First-principles data

ε-iron, biaxial ε∥ = +1.5%, (11-20) plane; DFT-PBEsol; volume: 10.0 Å³/atom [experiment: unstrained Fe (Im-3m): volume = 11.78 Å³/atom (298 K, diffraction)]
tetragonal tungsten(VI) oxide in P4/ncc, biaxial ε∥ = +2%, (001) plane; DFT-HSE06; volume: 14.1 Å³/atom [experiment: unstrained WO3 (P4/ncc): volume = 13.74 Å³/atom (diffraction)]
CaZn5P4 in P-3m1; PET-OMat-S (machine-learned potential); volume: 18.2 Å³/atom
W3Ir5 in Amm2; DFT-PBEsol; volume: 14.5 Å³/atom
HfAu5Al in P4/mmm; SevenNet-0 (machine-learned potential) (remark: doubtful: it relaxed to a cell whose proportions differ from the given one's by over 8%); volume: 18.6 Å³/atom
InCu in P63/mmc, 10 GPa; DFT-r2SCAN; volume: 16.9 Å³/atom
SrPdO3 in P63mc; r²SCAN+D3(BJ); volume: 13.7 Å³/atom
Sr3OTe2 in P-3m1; DFT-r2SCAN; volume: 29.8 Å³/atom
EuAgSF in P4/nmm; DFT-HSE06; volume: 18.9 Å³/atom
Pt2Cu3 in R-3m, -2.4% biaxial strain in the (0001) plane; r²SCAN+D3(BJ); volume: 12.7 Å³/atom
MgPtCuSn in F-43m; DFT-r2SCAN; volume: 16.4 Å³/atom
LaRh2In3 in P6/mmm; HSEsol; volume: 20.9 Å³/atom
SrAgZn2Sn in Imm2; PET-MAD-S 1.6 (machine-learned potential); volume: 22.7 Å³/atom
CoPt4 in I4/mmm; DFT-HSE06; volume: 14.8 Å³/atom
δ′-Ti2N in I41/amd, -3% biaxial strain in the (100) plane; DFT-PBEsol; volume: 11.8 Å³/atom [experiment: unstrained Ti2N (I41/amd): volume = 12.58 Å³/atom (diffraction)]
HgGeF6 in R-3; DFT (LDA); volume: 12.6 Å³/atom